Calculated properties

α-Ga2O3
functional: SevenNet-l3i5+D3(BJ) (machine-learned potential)
atomic volume: 9.9 Å^3/atom
experiment: Ga2O3 (C2/m): volume = 10.44 Å³/atom (273 K, diffraction)

tetragonal Hf2AuSi2 (space group #127)
functional: DFT (PBEsol)
atomic volume: 16.6 Å^3/atom

monoclinic CaMgHg2Zn3S7 (space group #8)
functional: r2SCAN meta-GGA
atomic volume: 23.1 Å^3/atom

rhombohedral Li2MgCoF6 (space group #146)
functional: mBEEF
atomic volume: 10.2 Å^3/atom

La2CuPd5Al (space group Cm)
functional: r2SCAN meta-GGA
atomic volume: 18.8 Å^3/atom

orthorhombic ordered VZn1.5Hg0.5Ga (space group #69)
functional: r2SCAN meta-GGA
atomic volume: 14.7 Å^3/atom

tetragonal Ca2PoTe (space group #123)
functional: HSE06 hybrid DFT
atomic volume: 33.7 Å^3/atom

trigonal Cu3Al2GaTe6 (space group #157)
functional: r2SCAN meta-GGA
atomic volume: 27.6 Å^3/atom

orthorhombic Mn3SnC (space group #63)
functional: r2SCAN meta-GGA
remark: doubtful
atomic volume: 13.5 Å^3/atom

monoclinic TiAu9 (space group #12)
functional: r2SCAN meta-GGA
atomic volume: 17.3 Å^3/atom

tetrataenite (NiFe)
functional: DFT-LDA
atomic volume: 10.3 Å^3/atom
experiment: volume = 11.49 Å³/atom (diffraction)

monoclinic Co4Fe4Pd3PtNi4 (space group #12)
functional: r2SCAN meta-GGA
atomic volume: 12.3 Å^3/atom